Within evGW@r2SCAN, LiZrRhSn (space group F-43m, #216) (-2.25% biaxial strain in the (001) plane) is found to have a calculated bandgap of 1.6 eV.
Within hybrid DFT (HSE06), ilmenite-type zinc metasilicate (-1.5% uniaxial strain along [1-100]) is found to have a calculated lowest direct band-gap energy E_dir of 6.159 eV, an E(ε) − E(0) of 2.272 meV per atom and a σ_uniaxial (tensile > 0) of -5.368 GPa.
Within DFT-LDA, Rb2SnCd2Te4 (space group C2/m, #12) is found to have a formation energy per atom of -0.6 eV per atom.
Al2Te2BrI (space group P1, #1) was studied in r2SCAN+D3(BJ), where its maximum zone-centre vibrational frequency of the computational cell equals 440.3 1/cm.
SrPdCuGe2 (space group I-4m2, #119) (at 8 GPa) was studied in DFT-LDA, where its volume equals 17 Å³ per atom.
LiLa2NbO6 (space group R3, #146) was studied in MACE-MPA-0 (machine-learned potential), where its formation energy per atom equals -3.2 eV per atom.
BaSrGeTe5 (space group P1, #1) was studied in optB88-vdW (remark: doubtful: it includes the strain energy of another functional's geometry), where its mixing energy relative to Ba2GeTe5 and Sr2GeTe5 in the Cm structure equals 3.781 meV per atom.
Ge3N2O3 (space group Cmcm, #63) was studied in Hartree-Fock+SOC (remark: doubtful: it relaxed to a cell whose proportions differ from the given one's by over 8%), where its calculated lowest direct band-gap energy E_dir equals 12.04 eV.
LuAgO (space group P4/nmm, #129) was studied in PBEsol+SOC, where its DOS within ~0.2 eV of EF equals 0.178 states/eV per atom.
LaYSe4 (space group C2/m, #12) was studied in WC (remark: doubtful), where its directionally averaged hole effective mass (harmonic mean) equals 0.846 m₀.
Cs2MoF5 (space group P4/mmm, #123) was studied in PET-OMat-S (machine-learned potential) (remark: not the ground state), where its lowest optical phonon frequency at Γ (imaginary shown as negative) equals 36.08 1/cm.
RuIrGe2 (space group Pmc21, #26) was studied in DFT (r2SCAN), where its EPC constant λ equals 0.369 and its electronic mean free path at room temperature equals 4.698 nm.
IrNi2GaB (space group P4/mmm, #123) was studied in HSEsol, where its volume equals 11 Å³ per atom.
Within DFT (PBEsol), TiPtNi2 (space group P4/mmm, #123) is found to have a bulk modulus K of 233 GPa.
Li3H3P2 (space group Pm, #6) was studied in N12 (remark: without LO-TO splitting), where its highest Γ-point phonon frequency equals 2353 1/cm.
Mo2CSi (space group Pmm2) was studied in LAK (remark: doubtful: it includes the strain energy of another functional's geometry), where its formation energy per atom equals 0.1 eV per atom.
Ta2NbN3 (space group Cm) was studied in DFT-LDA (remark: doubtful: it includes the strain energy of another functional's geometry), where its formation energy per atom equals -1.6 eV per atom.
Ti2CB (space group P-3m1, #164) was studied in DFT (r2SCAN), where its DOS within ~0.4 eV of EF equals 0.350 states/eV per atom.
Within PET-OMat-S (machine-learned potential), HgSc2SeTe3 (space group P1, #1) is found to have a Voigt–Reuss–Hill shear modulus of 6.43 GPa, a VRH-averaged elastic modulus E of 16.95 GPa, a Hill-averaged Poisson ratio of 0.318, a polycrystalline longitudinal sound velocity of 2.213 km s⁻¹, a polycrystalline transverse sound velocity of 1.143 km s⁻¹ and a θD from elastic constants of 115.1 K.
Within B3PW91, stannite-type CZTSe is found to have a calculated lowest direct band-gap energy E_dir of 0.937 eV. Measurements on Cu2ZnSnSe4 (tetragonal (kesterite or stannite), I-4) find a band gap of 0.95 eV (300 K, spectroscopic ellipsometry).
Within r2SCAN+D3(BJ), AsPTe3 (space group P2/m, #10) is found to have an average distance d_avg from As to the 6 nearest atoms of 2.873 Å and an average distance d_avg from P to the 6 nearest atoms of 2.817 Å.
Within DFT (PBEsol), Mg2KGaS4 (space group I-42m, #121) is found to have a conduction-band effective mass of 0.25 m₀.
Within r2SCAN+SOC, In2Al3P2Sb3 (space group R3m) (at 1 GPa) (remark: doubtful: the gap is so narrow that the bands may be crossed or inverted) is found to have a calculated lowest direct band-gap energy E_dir of 0.026 eV.
GaAl3P3Sb (space group R3m, #160) was studied in DFT (PBEsol), where its volume equals 22 Å³ per atom.
zinc cyanamide (space group I-42d, #122) (at 2 GPa) was studied in DFT (PBEsol), where its lowest optical phonon frequency at Γ (imaginary shown as negative) equals 52.01 1/cm.
Within HISS, Ca2Pd3Si (space group R-3m, #166) is found to have a bulk modulus K of 97 GPa.
Within DFT (PBEsol), Nb6TiPt (space group Pm-3, #200) is found to have a lowest optical phonon frequency at Γ (imaginary shown as negative) of 110.1 1/cm.
Sr2MnO2F2 (space group I4/mmm) was studied in DFT (PBEsol) (remark: not the ground state; doubtful: the run may have ended in a false, metastable or unconverged electronic or spin state; without LO-TO splitting), where its highest Γ-point phonon frequency equals 478 1/cm.
RbLiGa2S4 (space group I-4, #82) was studied in DFT (PBEsol), where its lowest optical phonon frequency at Γ (imaginary shown as negative) equals 62.70 1/cm, its average ε∞ equals 4.983, its static refractive index n(0) averaged over directions equals 2.232 and its signed birefringence (nε − nω) equals -0.071.
MgCd3Se4 (space group R3m, #160) was studied in DD-RSH-CAM, where its calculated lowest direct band-gap energy E_dir equals 2.450 eV.
Within hybrid DFT (HSE06), Li2PbGeTe2SSe (space group Cm) is found to have an average distance d_avg from S to the 3 nearest atoms of 2.437 Å and an average distance d_avg from Te to the 3 nearest atoms of 2.705 Å.
Zr3AgZn2 (space group P4/mmm, #123) (-0.8% biaxial strain in the (001) plane) was studied in PET-MAD-S 1.6 (machine-learned potential), where its volume equals 19 Å³ per atom.